How well do first-principles methods describe La2GeI2 (P-3m1)?

### Lattice constant a
| source | value | notes |
|---|---|---|
| expt. | 4.451 Å | diffraction |
| r²SCAN+D3(BJ) | 4.478 Å | calculated |

### Volume
| source | value | notes |
|---|---|---|
| expt. | 37.29 Å³/atom | diffraction |
| DFT-r2SCAN | 39.32 Å³/atom | calculated |
| MACE-MPA-0+D3(BJ) (machine-learned potential) | 36.19 Å³/atom | calculated |
| rVV10 | 38.09 Å³/atom | calculated |
| r²SCAN+D4 | 38.31 Å³/atom | calculated |
| r²SCAN+rVV10 | 37.67 Å³/atom | calculated |
| HSE06+D3 | 35.68 Å³/atom | calculated |
| DFT-PBE | 41.34 Å³/atom | calculated |
| r²SCAN+D3(BJ) | 37.86 Å³/atom | calculated |
| rev-vdW-DF2 | 37.26 Å³/atom | calculated |
| vdW-DF-cx | 36.72 Å³/atom | calculated |

### Lattice constant c
| source | value | notes |
|---|---|---|
| expt. | 10.868 Å | - |
| r²SCAN+D3(BJ) | 10.9 Å | calculated |